Simulation summary

Mn11Pb8 in Pnma / r2SCAN meta-GGA / bulk modulus B0: 61 GPa
triclinic Cs8AgCu16V7Se32 in P1, no. 1 / r2SCAN+rVV10 / bulk modulus B0: 23 GPa
hexagonal Sr3SbBO3 in P63/mmc, no. 194 / r2SCAN meta-GGA / bulk modulus B0: 57 GPa
rhombohedral Cs6BaBr8 in R-3, no. 148 / r2SCAN+rVV10 / bulk modulus B0: 15 GPa
tetragonal HoNbGe in P4/nmm, no. 129 / r2SCAN meta-GGA / bulk modulus B0: 110 GPa
SrSb2 in C2/m / r2SCAN+rVV10 / bulk modulus B0: 38 GPa
cubic ScHf3N4 in Pm-3m, no. 221 / r2SCAN meta-GGA / bulk modulus B0: 268 GPa
orthorhombic SmPd2Si in Pnma, no. 62 / r2SCAN meta-GGA / bulk modulus B0: 130 GPa
orthorhombic ScPtP in Pnma, no. 62 / r2SCAN meta-GGA / bulk modulus B0: 154 GPa
trigonal MgZn4Te5 in P3m1, no. 156 / r2SCAN+rVV10 / bulk modulus B0: 49 GPa
cubic Ti3ZnO in Pm-3m, no. 221 / r2SCAN+rVV10 / bulk modulus B0: 156 GPa
löllingite (FeAs2) / r2SCAN meta-GGA / bulk modulus B0: 150 GPa
alpha-Zr2O(PO4)2 / r2SCAN meta-GGA / bulk modulus B0: 87 GPa
Y2AuGe in Amm2 / DFT (PBEsol) / bulk modulus B0: 89 GPa
tetragonal VIn7Ga8Sb16 in I-42m, no. 121 / r2SCAN+rVV10 / bulk modulus B0: 51 GPa
Cu2SnSe2S in Cmc21 / r2SCAN meta-GGA / bulk modulus B0: 65 GPa
rhombohedral YCl in R-3m, no. 166 / r2SCAN+D4 / bulk modulus B0: 25 GPa
tetragonal YPt2Si2 in P4/nmm, no. 129 / r2SCAN meta-GGA / bulk modulus B0: 167 GPa
cubic MgNi3C in Pm-3m, no. 221 / DFT (PBEsol) / bulk modulus B0: 194 GPa; vs experiment: bulk modulus 156.9 GPa (powder, synchrotron XRD in a diamond anvil cell to 32 GPa)
rock-salt SrSe in Fm-3m / r2SCAN+rVV10 / bulk modulus B0: 47 GPa; vs experiment: bulk modulus 45 GPa
cubic Pd3Se4 in Fd-3m, no. 227 / r2SCAN+rVV10 / bulk modulus B0: 102 GPa
tetragonal MgCdGe2P4 in I-4, no. 82 / r2SCAN+rVV10 / bulk modulus B0: 75 GPa
SrZn5 in Pnma / r2SCAN meta-GGA / bulk modulus B0: 63 GPa
tetragonal Nb8Zn in I4/mmm, no. 139 / r2SCAN meta-GGA / bulk modulus B0: 170 GPa
Ca2Au3 in Immm / r2SCAN meta-GGA / bulk modulus B0: 69 GPa
orthorhombic ThCu3 in Cmcm, no. 63 / r2SCAN meta-GGA / bulk modulus B0: 113 GPa
rhombohedral Ge2Te3 in R-3m, no. 166 / r2SCAN+D4 / bulk modulus B0: 31 GPa
tetragonal Li3PS4 in I-42m, no. 121 / r2SCAN meta-GGA / bulk modulus B0: 35 GPa
Y2SbS in Pnma / r2SCAN meta-GGA / bulk modulus B0: 75 GPa
tetragonal Sc4AgIn3 in P4/mmm, no. 123 / r2SCAN meta-GGA / bulk modulus B0: 75 GPa
rhombohedral BiFeO3 in R3c / r2SCAN+U / bulk modulus B0: 112 GPa; vs experiment: bulk modulus 100 GPa (powder, synchrotron XRD in a diamond anvil cell at room temperature)
cubic K3Pt4Tl4 in I-43m, no. 217 / r2SCAN+rVV10 / bulk modulus B0: 66 GPa